| Crystal | Space group | Case | Functional | Result | measured |
|---|---|---|---|---|---|
| W | Pm-3n | -1.5% biaxial strain in the (001) plane | r2SCAN | density of states within about 0.2 eV of the Fermi level 0.285 states/eV per atom; energy relative to the unstrained cell 17.02 meV/atom; mean in-plane stress, positive in tension -11.57 GPa | - |
| MgTiGa2 | P4/mmm, No. 123 | +1.6% axial strain in the [001] direction | PBEsol | density of states within about 0.2 eV of the Fermi level 0.373 states/eV per atom; mean Fermi velocity 5.281 10⁵ m/s; energy relative to the unstrained cell 1.954 meV/atom; uniaxial stress, positive in tension 2.405 GPa | - |
| Zr4CN2 | I-4m2, No. 119 | - | r2SCAN+D3(BJ)-ATM+SOC | density of states within about 0.2 eV of the Fermi level 0.599 states/eV per atom | - |
| AlB2-type CrB2 | P6/mmm, No. 191 | - | HISS | density of states within about 0.2 eV of the Fermi level 0.160 states/eV per atom; spin polarisation near the Fermi level 2.52 %; largest spin moment on one atom 2.573 μB | ordered moment = 0.5 μB (hexagonal C32 (AlB2-type), single crystal, for Cr, neutron scattering) |
| La2PdPt | Amm2, No. 38 | - | LDA | density of states within about 0.2 eV of the Fermi level 0.725 states/eV per atom; mean Fermi velocity 5.098 10⁵ m/s | - |
| TiAu5 | Cmmm, No. 65 | - | PBEsol | density of states within about 0.2 eV of the Fermi level 0.752 states/eV per atom; spin polarisation near the Fermi level 26.33 %; shear modulus (Hill average) 31.96 GPa; Young's modulus (Hill average) 90.22 GPa; largest spin moment on one atom 0.417 μB; Poisson's ratio (Hill average) 0.411 | - |
| NbV2CN2 | Amm2, No. 38 | using the NbMo2CN2 cell parameters | HISS+SOC | density of states within about 0.2 eV of the Fermi level 0.337 states/eV per atom | - |
| LaZn2Al2 | P4/mmm, No. 123 | - | LDA | density of states within about 0.2 eV of the Fermi level 0.285 states/eV per atom | - |
| NbRhSb | F-43m, No. 216 | - | LDA | density of states within about 0.2 eV of the Fermi level 1.409 states/eV per atom; mean Fermi velocity 2.109 10⁵ m/s | - |
| Ca3Ag | Pm-3m, No. 221 | - | PBEsol | density of states within about 0.2 eV of the Fermi level 0.965 states/eV per atom; mean Fermi velocity 2.912 10⁵ m/s | - |
| Nb5VMo2 | C2, No. 5 | - | r2SCAN+rVV10 | density of states within about 0.2 eV of the Fermi level 0.992 states/eV per atom | - |
| Pt2CuAl5 | Pm, No. 6 | using the Ni2CuAl5 cell parameters | optB88-vdW | density of states within about 0.2 eV of the Fermi level 0.276 states/eV per atom | - |